DFT results

In2Zn5Se8 in I-4m2, No. 119 was studied in DFT (PBEsol), where its average electron effective mass equals 0.10 m_0.
Within HSE06 hybrid DFT, Ag3BiSe4 in I-42m (-2.4% biaxial strain in the (001) plane) is found to have a D(E) averaged from about 0.2 eV below to about 0.2 eV above E_F of 0.212 states/eV per atom.
Within DFT (PBEsol), Ir2ScHf in Fm-3m, No. 225 is found to have a D(E) averaged from about 0.2 eV below to about 0.2 eV above E_F of 0.776 states/eV per atom and a mean carrier speed at the Fermi energy of 4.920 10⁵ m/s.
Within DFT (PBEsol), Ba2CaWO6 in Fm-3m is found to have a G_Hill of 67.26 GPa, a Hill-averaged Young's modulus of 171.0 GPa, a C11 of 250.7 GPa, a C12 of 61.72 GPa and a C44 of 53.43 GPa.
Within HSE06 hybrid DFT, VHfSeTe3 in Pm, No. 6 is found to have a theoretical energy band gap of 0.0 eV.
diarsenic trioxide in P-42_1c, No. 114 was studied in MS2 (remark: doubtful), where its direction-averaged hole mass m_h (harmonic mean) equals 2.306 m_0.
MgAg2Cd in P4/mmm was studied in HSE06 hybrid DFT, where its atomic volume equals 19 A^3/atom. Experimentally, MgAg2Cd (Fm-3m) has a volume of 18.29 Å³/atom (diffraction).
Ti6Sb2O in C2/m, No. 12 was studied in r2SCAN meta-GGA, where its volumetric mass density equals 6.135 g/cm3, its nearest-neighbor distance averaged over all atoms equals 2.407 Å, its unit-cell parameter a equals 10.54 Å, its b-axis lattice constant equals 3.418 Å, its c-axis lattice parameter equals 8.217 Å and its lattice parameter β (conventional cell) equals 90.44 °.
Pd4TiGe3 in I4/mmm, No. 139 was studied in r2SCAN meta-GGA, where its formation enthalpy equals -0.4 eV per atom.
Within BLYP, AgHfSi2 in P4/nmm, No. 129 is found to have a formation enthalpy of -0.1 eV per atom.
Within r2SCAN meta-GGA, ordered Hg0.5Mg0.5S0.25Se0.75 in P3m1, No. 156 is found to have an average electron effective mass of 0.09 m_0.
AlFe6Si in P-6m2, No. 187 was studied in PET-OMat-S (machine-learned potential), where its G_Hill equals 56.53 GPa, its Hill-averaged Young's modulus equals 150.9 GPa, its C11 equals 247.4 GPa, its C12 equals 141.2 GPa, its C13 equals 78.30 GPa and its C33 equals 278.0 GPa.